Calculated properties

Crystal, Space group, System, Functional, Theoretical electronic band gap [eV], measured
NaOH·H2O, "Pc, No. 7", -, hybrid DFT (HSE06), 6.09, -
TlAsSe2, "R-3m, No. 166", -, r2SCAN+rVV10, 0.24, -
Na6H2TeS, "P4/mmm, No. 123", -, hybrid DFT (HSE06), 3.50, -
RhK3H4F10, "P-1, No. 2", -, hybrid DFT (HSE06), 4.51, -
Pb4Ca2Se3Br6, "P-3m1, No. 164", -, r2SCAN+rVV10, 1.16, -
Ba2TiO4 (barium orthotitanate), "Cmcm, No. 63", -, hybrid DFT (HSE06), 3.46, -
Li2CsPS4, "I-42m, No. 121", -, DFT (r2SCAN), 2.78, -
LiVO3, R3c, -, QSGW, 4.81, "LiVO3 (C2/c): band gap 3.1 eV (powder, 295 K, diffuse reflectance)"
MgBa, "Pm-3m, No. 221", -, DFT (r2SCAN), 0.00, -
Rb2KTeO3F, "Cm, No. 8", -, DFT (LDA), 3.92, -
BaCs2O2, "P-3m1, No. 164", -, hybrid DFT (HSE06), 2.44, -
AgBa2PI2, "P63/mmc, No. 194", -, hybrid DFT (HSE06), 1.78, -
Hg17La2, "R-3m, No. 166", -, DFT (r2SCAN), 0.00, -
CsBr3 (cesium tribromide), "Pnma, No. 62", -, hybrid DFT (HSE06), 3.27, -
ScGeH, "I41/amd, No. 141", -, DFT (r2SCAN), 0.00, -
NaCa4Ta3S12, I-42d, -, hybrid DFT (HSE06), 3.26, -
CaZnS4C4N4, "I-4, No. 82", -, DD-r2SCANH with spin-orbit coupling, 6.04, -
BeTi2Ge2, "P4/mbm, No. 127", -, DFT (r2SCAN), 0.00, -
matlockite-type lead fluorobromide, -, -, rev-vdW-DF2, 2.53, -
InPS4, "I-4, No. 82", -, hybrid DFT (HSE06), 3.58, band gap 3.44 eV
Ge2P2S6, "P21/c, No. 14", start: r²SCAN, GW (G₀W₀@r2SCAN), 3.23, -
ZnHgAsO4, "C2/m, No. 12", -, r2SCAN+rVV10, 2.53, -
InCu4Y, "F-43m, No. 216", -, DFT (r2SCAN), 0.00, -
As4SeS4, "C2/c, No. 15", -, hybrid DFT (HSE06), 2.00, -